{"formula": "ordered W0.5Mo0.5Si2", "case": "thin (100)-oriented layer, t_film ≈ 8 Å, surface ∥ parent {001}_tet", "xc": "PBEsol", "a-axis length [angstrom]": 3.198, "unit-cell parameter b [angstrom]": 6.396, "mean nearest-neighbour distance [angstrom]": 2.539, "distance between the outermost atomic planes [angstrom]": 6.328}
{"formula": "nickel", "case": "(111)-oriented surface, d_slab = 8.0 Å", "xc": "LDA", "density of states N(E) averaged over approximately E_F ± 0.2 eV [states/eV per atom]": 1.780, "electron spin polarization in an energy window around E_F [%]": -81.55, "largest atomic spin magnetic moment [Bohr magnetons]": 0.674}
{"formula": "Al2 Li1 Na1 O12 Si4", "sg": "C2", "xc": "SevenNet-0 (machine-learned potential)", "average volume per atom [Å³/atom]": 10.3}
{"formula": "Co6 Ge6 Zr1", "sg": "P6/mmm", "case": "(10-11)-oriented surface, d_slab = 11.5 Å", "xc": "SevenNet-l3i5 (machine-learned potential)", "specific surface energy [J/m²]": 1.28}
{"formula": "Al2 In2 O1 S5", "sg": "C2", "case": "(100)-oriented surface, d_slab = 13.6 Å", "xc": "r²SCAN", "VBM depth below vacuum [eV]": 5.90}
{"formula": "silicon", "xc": "PET-OMAD-S (machine-learned potential)", "average volume per atom [Å³/atom]": 20.1, "lab value": "volume 20.02 Å³/atom (298 K, diffraction)"}
{"formula": "tungsten diphosphide", "sg": "Cmc21", "case": "(010)-oriented surface, d_slab = 11.2 Å", "xc": "rev-vdW-DF2", "density of states N(E) averaged over approximately E_F ± 0.2 eV [states/eV per atom]": 0.392}
{"formula": "Hf1 O8 Si2 Sn1", "sg": "P1", "xc": "r2SCAN+rVV10", "computed band gap E_g [eV]": 3.84}
{"formula": "In1 Lu1 Ni2 Y1", "sg": "Amm2", "case": "(010)-oriented surface, d_slab = 3.8 Å", "xc": "PBEsol", "WF [eV]": 3.32}
{"formula": "Ge4Si3C", "sg": "R3m", "case": "(11-20) surface, 5.6 Å film", "xc": "r²SCAN", "remark": "doubtful", "density of states N(E) averaged over approximately E_F ± 0.2 eV [states/eV per atom]": 0.274}
{"formula": "C3 Hf4 N1", "sg": "R-3m", "case": "neutral N-site vacancy, vs. pure elements, 32 atoms/cell", "xc": "PBE", "formation energy E_f [eV]": 3.36}
{"formula": "BiSbV2O8", "sg": "P422", "xc": "HSE06", "remark": "doubtful: it includes the strain energy of another functional's geometry", "energy relative to the composition-weighted average of BiVO4 and SbVO4 in their P4/nbm forms [meV per atom]": 2.485}
{"formula": "chalcopyrite lithium indium telluride", "case": "(110)-oriented surface, d_slab = 6.9 Å", "xc": "HSE06", "computed band gap E_g [eV]": 2.43, "lab value": "bulk LiInTe2 (chalcopyrite, I-42d): band gap 1.46 eV"}
{"formula": "Sr2HfSnO6", "sg": "I4/m", "case": "Ga substituting for Sn, 1 in 4", "xc": "PBE", "remark": "doubtful: the moment doesn't fit the electron count, so bands are partly filled on this k-mesh", "net μ_spin per cell [Bohr magnetons]": 0.539, "largest atomic spin magnetic moment [Bohr magnetons]": 0.047}
{"formula": "C2 Si1", "sg": "P3m1", "case": "(11-20)-oriented surface, d_slab = 4.4 Å", "xc": "SCAN", "remark": "doubtful: it includes the strain energy of another functional's geometry", "specific surface energy [J/m²]": 2.21}
{"formula": "zinc-blende InP", "sg": "F-43m", "xc": "PBE", "average volume per atom [Å³/atom]": 26.4, "lab value": "volume 25.41 Å³/atom (diffraction)"}